Computed values

| Compound | Symmetry | System | Theory | Remark | Result | experimental value |
|---|---|---|---|---|---|---|
| orthorhombic TaPdTe5 | Cmcm, no. 63 | - | r²SCAN+rVV10 | - | largest principal value of ωp 4.51 eV; plasma frequency anisotropy ωp,max/ωp,mid 1.2 | - |
| rhombohedral LuMgPd2 | R-3m, no. 166 | - | r2SCAN meta-GGA | - | solar absorptivity of a planar surface 30 %; negative of the ratio of the real to the imaginary part of the permittivity at 633 nm 0.87; 633 nm reflectivity 65 %; visible light transmittance of a film 10 nm thick 40 %; reflectance contrast between polarisations at 633 nm 3 points; average interband ε2 from 800 to 2500 nm 26.4 | - |
| orthorhombic SrBiO2Br | Cmcm, no. 63 | - | DD-r²SCANH with spin-orbit coupling | - | lowest direct band-to-band transition energy minus band gap in DD-r2SCANH 0.14 eV | - |
| orthorhombic LaAcO2Te | Cmcm, no. 63 | strontium on the lanthanum site (SrLa) | a hydrogen-like model (on r²SCAN's band mass) | a hydrogen-like estimate | defect acceptor level above the valence band edge 0.02 eV; deepest defect energy level (above the VBM or below the CBM, whichever is closer) 0.02 eV | - |
| orthorhombic LaSnBi | Cmcm, no. 63 | - | GGA-PBEsol | - | resistivity of a square wire of width 8 nm at 300 K 33.9 μΩ·cm | - |
| tetragonal LaAgSe2 | P-421m, no. 113 | - | HSE06 hybrid DFT | - | calculated energy gap 1.90 eV | - |
| orthorhombic LiBr·H2O | Pmma, no. 51 | - | r²SCAN+rVV10 | - | E_form -1.37 eV atom⁻¹ | LiH2BrO (Cmcm): formation enthalpy = -662.4 kJ/mol (powder, 298.15 K, National Bureau of Standards evaluation of thermochemical measurements) |
| tetragonal Pd2CdTe | I4/mmm, no. 139 | - | r2SCAN meta-GGA | - | E_form -0.24 eV atom⁻¹ | - |